Simulation summary

According to hybrid DFT (HSE06), alpha-tin monosulfide has a computed widest gap near the Fermi level of 1.348 eV and a computed gap between filled and empty levels of 1.348 eV. Experimentally, it has a band gap of 1.09 eV (Pnma).
At the DD-r2SCANH level, a P_Ag center in chalcopyrite silver indium telluride (P doping level: 12.5%) (remark: doubtful) shows a computed widest gap near the Fermi level of 0.540 eV. In experiments on undoped AgInTe2 (I-42d), the band gap is 0.95 eV (300 K, thermal gap).
At the DFT-PBEsol level, an As_Se center in ordered CaSe₀.₂₅Te₀.₇₅ (Cmmm) (1 in every 4 substituted) shows a computed widest gap near the Fermi level of 1.226 eV and a computed gap between filled and empty levels of 0.000 eV.
According to AM05, FeSi-type RuSi (P213) has a computed widest gap near the Fermi level of 0.227 eV and a computed gap between filled and empty levels of 0.227 eV. Experimentally, RuSi (P213) has a band gap of 0.26 eV (electrical transport).
According to DFT (LDA), a N_O center (site 8 of 8) in magnesium tin zinc oxide MgSn₃Zn₄O₈ (Pm) (1 in every 16 substituted) has a computed widest gap near the Fermi level of 0.989 eV and a computed gap between filled and empty levels of 0.269 eV.
According to HSEsol+SOC, double perovskite BiLuO₆Sr₂ (remark: doubtful) has a computed widest gap near the Fermi level of 3.528 eV.
According to r2SCAN+rVV10, ordered Sc₀.₂₅In₀.₅Ga₀.₂₅N (R3m) has a computed widest gap near the Fermi level of 1.737 eV and a computed gap between filled and empty levels of 1.737 eV.
At the TASK level, Cu substituting for Nb in GdNbO4 (C2/c) (25% Cu) shows a computed widest gap near the Fermi level of 3.269 eV and a computed gap between filled and empty levels of 0.190 eV. Measurements on GdNbO4 (C2/c) find an optical gap of 4.93 eV (from a fit that allows for excitons, at an unstated temperature, by diffuse reflectance, on a powder).
At the vdW-DF2 level, a V_N⁰ center (site 2 of 5) in ordered Sc₀.₂In₀.₈N (Cm) (30-site supercell) (remark: doubtful: the moment doesn't fit the electron count, so bands are partly filled on this k-mesh) shows a computed widest gap near the Fermi level of 1.151 eV and a computed gap between filled and empty levels of 0.000 eV.
At the DFT (r2SCAN) level, a Pb_Ge center in rutile germanium dioxide (Pb doping level: 25%) shows a computed widest gap near the Fermi level of 1.205 eV and a computed gap between filled and empty levels of 1.205 eV. Experiment gives undoped GeO2 (rutile, P42/mnm) a band gap of 4.6 eV (single crystal, spectroscopic ellipsometry).
At the DFT (r2SCAN) level, a sheet of zirconium disulfide shows a computed widest gap near the Fermi level of 1.585 eV and a computed gap between filled and empty levels of 1.585 eV.
According to hybrid DFT (HSE06), a sheet of BiSiTe₃ has a computed widest gap near the Fermi level of 1.923 eV and a computed gap between filled and empty levels of 1.923 eV.
According to hybrid DFT (HSE06), a Fe_V center in lutetium orthovanadate (C2/c) (1 in every 4 substituted) has a computed widest gap near the Fermi level of 2.185 eV, a computed gap between filled and empty levels of 2.185 eV, a net spin moment of the cell of 3 μB and a largest spin moment on one atom of 2.416 μB. As measured, undoped LuVO4 (I41/amd) has a band gap of 3.87 eV (luminescence excitation spectra).
According to AM05, a Sr_La center in C₂La₂N₄O (C2/c) (1 in every 8 substituted) has a computed widest gap near the Fermi level of 3.425 eV and a computed gap between filled and empty levels of 0.000 eV.
According to hybrid DFT (HSE06), a Lu_Pb center in α-lead(II) oxide (P4/nmm) (1 in every 16 substituted) has a computed widest gap near the Fermi level of 1.678 eV, a computed gap between filled and empty levels of 0.160 eV, a net spin moment of the cell of 1 μB and a largest spin moment on one atom of 0.136 μB. In the lab, undoped PbO (tetragonal alpha-PbO (litharge), P4/nmm) shows a band gap of 1.8 eV (single crystal, reflectivity).
According to hybrid DFT (HSE06), a S_O center (site 8 of 9) in wollastonite-type calcium metagermanate (1 in every 18 substituted) has a computed widest gap near the Fermi level of 5.086 eV and a computed gap between filled and empty levels of 5.086 eV.
According to hybrid DFT (HSE06), ordered GeHf₀.₅Ti₀.₅O₃ (R3m) has a computed widest gap near the Fermi level of 3.419 eV and a computed gap between filled and empty levels of 3.419 eV.
According to hybrid DFT (HSE06), an Ir_Al center (site 1 of 4) in kyanite (Al₂O₅Si) (1 in every 8 substituted) has a computed widest gap near the Fermi level of 4.656 eV and a computed gap between filled and empty levels of 4.656 eV. Experiment gives undoped Al2O5Si (kyanite, P-1) a band gap of 9.4 eV (300 K, normal-incidence specular reflectance).
At the HSE06+D3(BJ) level, a Br_Se center (site 2 of 2) in PtS₈Se₂Sn₄ (Cm) (1 in every 4 substituted) shows a computed widest gap near the Fermi level of 1.696 eV and a computed gap between filled and empty levels of 0.000 eV.
At the rVV10 level, Br substituting for S (site 3 of 3) in WMoS3Se (Pmc21) (1 in 12) shows a computed widest gap near the Fermi level of 0.537 eV and a computed gap between filled and empty levels of 0.000 eV.
According to r2SCAN+D4, epsilon-indium monoselenide has a computed widest gap near the Fermi level of 0.823 eV and a computed gap between filled and empty levels of 0.823 eV. Measurements on it find a band gap of 1.31 eV (4 K, near-band-edge photoluminescence peak).
According to DFT (LDA), MgPb2S2Se (P3m1) has a computed widest gap near the Fermi level of 0.241 eV and a computed gap between filled and empty levels of 0.241 eV.
At the DD-RSH-CAM level, a Si_Ge center in GeO₈P₂Pb (C2/c) (1 in every 4 substituted) shows a computed widest gap near the Fermi level of 7.809 eV and a computed gap between filled and empty levels of 7.809 eV.
At the HISS level, a Mn_Ge center in thortveitite-type scandium pyrogermanate (1 in every 6 substituted) shows a computed widest gap near the Fermi level of 3.830 eV, a computed gap between filled and empty levels of 3.830 eV, a net spin moment of the cell of 3 μB and a largest spin moment on one atom of 2.569 μB.